Simulation summary

HfNiPb (F-43m) | r2SCAN meta-GGA | electron band mass: 0.52 m0
Mg3Pd2CuGa3 (P-62m) | DFT (PBEsol) | E_f: -0.46 eV/atom
Al1 In2 (No. 123) | SCAN | N(E) within ~0.2 eV of EF: 0.432 states/eV per atom
Mg3 S2 Se2 Te2 Zn3 (No. 1) | rMS-RPBEl (remark: doubtful: it includes the strain energy of another functional's geometry) | mixing enthalpy with respect to Cm Zn3SSeTe and Cm Mg3SSeTe: 33.91 meV atom⁻¹
Ga1 Pd1 Sc1 (No. 187) | DFT (PBEsol) | mean atomic volume: 16.9 A^3/atom
ordered PtSe0.25S0.75 (No. 121) | r2SCAN meta-GGA | modulus of rigidity (Hill average): 32.21 GPa | E_Hill: 89.61 GPa | maximum zone-centre vibrational frequency of the computational cell: 441.5 1/cm | Voigt-Reuss-Hill Poisson ratio ν_VRH: 0.391
MoSi2-type Au2Al (I4/mmm), -0.5% biaxial strain in the (001) plane | PBEsol+SOC | mean atomic volume: 16.0 A^3/atom
pyrochlore Lu2V2O7 (No. 227), under an applied pressure of 6 GPa | MACE-MPA-0 (machine-learned potential) (remark: without LO-TO splitting) | highest-frequency Γ mode without LO–TO splitting: 677 1/cm
Ca1 H1 P1 Zn1 (No. 166) | HSE06 hybrid DFT | mean atomic volume: 16.8 A^3/atom
Ni3 Pd1 Si4 (No. 38) | r2SCAN+rVV10 | E_f: -0.41 eV/atom
Ge4 Hf4 Ni1 Pt3 (No. 160) | PET-OMat-S (machine-learned potential) | E_f: -0.90 eV/atom
RbCsI2O6 (Pm) | DFT (PBEsol) | electron band mass: 0.54 m0
dimanganese nitride (No. 194), under an applied pressure of 6 GPa | WC | N(E) within ~0.2 eV of EF: 0.830 states/eV per atom
TaSe2 (R-3m), -2.25% uniaxial strain along [11-20] | r2SCAN+D3(BJ) | mean atomic volume: 22.1 A^3/atom; vs measured: unstrained TaSe2 (P63/mmc): volume = 21.58 Å³/atom (diffraction)
magnetite (iron(II,III) oxide) (No. 227), ε_[001] = +3%, uniaxial | r2SCAN meta-GGA | mean atomic volume: 10.9 A^3/atom; vs measured: unstrained Fe3O4 (Fd-3m): volume = 10.57 Å³/atom (293 K, diffraction)
ordered Sb2Se2Te0.5S0.5 (No. 10), (001) in-plane biaxial strain of -1.5% | r2SCAN+D3(BJ) | mean atomic volume: 27.1 A^3/atom